First-principles data

formula & space group & system & theory & result & experiment \\
\hline
CdLi$_{2}$I$_{4}$ & I-42m & - & r2SCAN+rVV10 & theoretical band gap 3.38 eV & - \\
MgSb2O6 & P42/mnm & - & r2SCAN+rVV10 & mean atomic volume 11.1 A^3/atom & volume 10.97 Å³/atom (diffraction) \\
PdMgP & P-62m & - & r2SCAN, for the best-conducting or the mean polarisation & lowest plasmon energy ħω_p (highest-conductivity or averaged polarization) 1.84 eV & - \\
Mg$_{2}$NaSe$_{2}$Cl & Pmc2$_{1}$ & spin-unpolarized & DFT-r2SCAN & formation energy per atom -1.63 eV/atom & - \\